Calculated properties

We ran rVV10 on CS2 (Pnma, No. 62) (at 1.5 GPa) (remark: without LO-TO splitting) and found that its highest phonon wavenumber at q = 0 (without LO–TO splitting) is 1503 cm^-1. Measurements on CS2 (Cmce) at ambient pressure find a highest zone-centre phonon of 1530 cm⁻¹ (ATR infrared). When NaHTe (P21/m) is calculated with r²SCAN (remark: without LO-TO splitting), the highest phonon wavenumber at q = 0 (without LO–TO splitting) is 2053 cm^-1. We ran GGA-PBEsol on a 2D slab of ScSbSe3 (both in-plane lattice constants changed by +0.8%) (remark: without LO-TO splitting) and found that its highest phonon wavenumber at q = 0 (without LO–TO splitting) is 270 cm^-1. When TiNi2 (Fd-3m, No. 227) is calculated with MACE-MPA-0 (machine-learned potential) (remark: without LO-TO splitting), the highest phonon wavenumber at q = 0 (without LO–TO splitting) is 388 cm^-1. When Si3As4 (P-43m, No. 215) (-4.5% [111] uniaxial strain, lateral dimensions fixed) is calculated with r²SCAN (remark: without LO-TO splitting), the highest phonon wavenumber at q = 0 (without LO–TO splitting) is 449 cm^-1. We ran rev-vdW-DF2 on TiPt2Al (P4/mmm, No. 123) (ε_biax = -1% in the (001) plane) (remark: without LO-TO splitting) and found that its highest phonon wavenumber at q = 0 (without LO–TO splitting) is 341 cm^-1. When Na8Ba2Bi3Sb (Pm, No. 6) is calculated with PET-MAD-S 1.6 (machine-learned potential) (remark: without LO-TO splitting), the highest phonon wavenumber at q = 0 (without LO–TO splitting) is 194 cm^-1. When Ca4Pd3Zn (Pmm2, No. 25) is calculated with SevenNet-0 (machine-learned potential) (remark: without LO-TO splitting), the highest phonon wavenumber at q = 0 (without LO–TO splitting) is 171 cm^-1. We ran GGA-PBEsol on TaWCo3Al3 (Pmm2) (remark: without LO-TO splitting) and found that its highest phonon wavenumber at q = 0 (without LO–TO splitting) is 412 cm^-1. We ran r²SCAN on Cd2Ge3 (C2/m, No. 12) (remark: without LO-TO splitting) and found that its highest phonon wavenumber at q = 0 (without LO–TO splitting) is 196 cm^-1. When C20H10N2 (P-1, No. 2) (at 6 GPa) is calculated with rVV10 (remark: doubtful: the cell isn't fully relaxed; without LO-TO splitting), the highest phonon wavenumber at q = 0 (without LO–TO splitting) is 3208 cm^-1. We ran SevenNet-l3i5 (machine-learned potential) on Ti2FeCo2 (Immm) (remark: without LO-TO splitting) and found that its highest phonon wavenumber at q = 0 (without LO–TO splitting) is 313 cm^-1. We ran PET-OMat-S (machine-learned potential) on In2VCl5Br (I4mm, No. 107) (remark: without LO-TO splitting) and found that its highest phonon wavenumber at q = 0 (without LO–TO splitting) is 304 cm^-1. When Fe2In3 (P-3m1, No. 164) is calculated with r²SCAN (remark: without LO-TO splitting), the highest phonon wavenumber at q = 0 (without LO–TO splitting) is 232 cm^-1. We ran GGA-PBEsol on Be4RuGe (F-43m, No. 216) (remark: without LO-TO splitting) and found that its highest phonon wavenumber at q = 0 (without LO–TO splitting) is 792 cm^-1. When ZrTi2Pt3Si3 (P3m1, No. 156) is calculated with PET-OMat-S+D3(BJ) (machine-learned potential) (remark: without LO-TO splitting), the highest phonon wavenumber at q = 0 (without LO–TO splitting) is 347 cm^-1. When Ti5Co4Ag (P4/mmm, No. 123) is calculated with SevenNet-0 (machine-learned potential) (remark: without LO-TO splitting), the highest phonon wavenumber at q = 0 (without LO–TO splitting) is 235 cm^-1. We ran r²SCAN on La3Ga (P4/mmm, No. 123) (remark: without LO-TO splitting) and found that its highest phonon wavenumber at q = 0 (without LO–TO splitting) is 122 cm^-1. When CrFe5Pd2 (I4/mmm, No. 139) is calculated with r²SCAN (remark: doubtful; without LO-TO splitting), the highest phonon wavenumber at q = 0 (without LO–TO splitting) is 298 cm^-1. When Cu5CoPd3Pt (Pmm2, No. 25) is calculated with EAM (force field) (remark: without LO-TO splitting), the highest phonon wavenumber at q = 0 (without LO–TO splitting) is 257 cm^-1. We ran MACE-MPA-0 (machine-learned potential) on CoPt3Ni2Si3 (Imm2, No. 44) (remark: without LO-TO splitting) and found that its highest phonon wavenumber at q = 0 (without LO–TO splitting) is 397 cm^-1. When NaIn2Br3 (Immm, No. 71) is calculated with SevenNet-0 (machine-learned potential) (remark: without LO-TO splitting), the highest phonon wavenumber at q = 0 (without LO–TO splitting) is 143 cm^-1. When Fe7Ni2 (P-3m1, No. 164) is calculated with EAM (force field) (remark: without LO-TO splitting), the highest phonon wavenumber at q = 0 (without LO–TO splitting) is 276 cm^-1. When KLaSSe (R3m, No. 160) is calculated with GGA-PBEsol (remark: without LO-TO splitting), the highest phonon wavenumber at q = 0 (without LO–TO splitting) is 216 cm^-1. When U2SbN2 (P-3m1, No. 164) is calculated with GGA-PBEsol (remark: without LO-TO splitting), the highest phonon wavenumber at q = 0 (without LO–TO splitting) is 421 cm^-1. When LiNbPtZn (F-43m, No. 216) is calculated with PET-OMat-S (machine-learned potential) (remark: without LO-TO splitting), the highest phonon wavenumber at q = 0 (without LO–TO splitting) is 399 cm^-1. We ran MACE-MPA-0 (machine-learned potential) on Mo3RuCN (Imm2) (remark: without LO-TO splitting) and found that its highest phonon wavenumber at q = 0 (without LO–TO splitting) is 479 cm^-1. When FePt3Ni4 (Immm, No. 71) is calculated with EAM (force field) (remark: without LO-TO splitting), the highest phonon wavenumber at q = 0 (without LO–TO splitting) is 264 cm^-1. We ran SevenNet-l3i5 (machine-learned potential) on KPbF3 (Pm-3m, No. 221) (remark: without LO-TO splitting) and found that its highest phonon wavenumber at q = 0 (without LO–TO splitting) is 196 cm^-1. We ran HSE on Al2ZrO5 (Cmcm, No. 63) (remark: without LO-TO splitting) and found that its highest phonon wavenumber at q = 0 (without LO–TO splitting) is 862 cm^-1. We ran EAM (force field) on TaCu2Al (P6_3/mmc, No. 194) (remark: without LO-TO splitting) and found that its highest phonon wavenumber at q = 0 (without LO–TO splitting) is 303 cm^-1. We ran SevenNet-0+D3(BJ) (machine-learned potential) on CdBiO2F (P2_1/m, No. 11) (remark: without LO-TO splitting) and found that its highest phonon wavenumber at q = 0 (without LO–TO splitting) is 551 cm^-1.